| Crystal | Symmetry | System | Functional | Remark | Result | experiment |
|---|---|---|---|---|---|---|
| Hf2Ta5NbC6 | R3m | middle pair | HSE06 | doubtful: it includes the strain energy of another functional's geometry | pairwise interaction energy ΔE_int (positive = repulsive) 0.076 eV | - |
| V2Fe | P-3m1, No. 164 | - | PET-OMat-S (machine-learned potential) | without LO-TO splitting | highest Γ-point phonon frequency 303 1/cm | - |
| LaRuSn | C2/m | (001) surface, 9.9 Å film | BLYP | doubtful: it includes the strain energy of another functional's geometry | specific surface energy 0.57 J/m^2 | - |
| rock-salt SnSe | Fm-3m | (110) surface, 12.6 Å film | LDA | - | theoretical VBM–CBM gap 0.32 eV | bulk SnSe (orthorhombic GeS type, Pnma): band gap = 0.9 eV |
| K4RhO5 | I4, No. 79 | - | DD-PBE0 | - | theoretical width of the largest electronic gap close to E_F 2.821 eV; theoretical E_gap (HOMO-LUMO) 2.821 eV; largest atomic spin magnetic moment 1.319 μ_B | - |
| W5As4(110) slab | I4/m, No. 87 | thickness t = 13.6 Å | r2SCAN | - | N(E) within ~0.2 eV of E_F 0.523 states/eV per atom | - |
| SrAuP | Cmc21, No. 36 | - | r2SCAN | - | mean atomic volume 25.0 Å³ per atom | - |
| Ga5AlPSb5 | P1, No. 1 | neutral P-on-Ga antisite defect (PGa) (site 3 of 5), 24-atom supercell, referenced to the pure elements | r2SCAN | - | E_form 2.05 eV | - |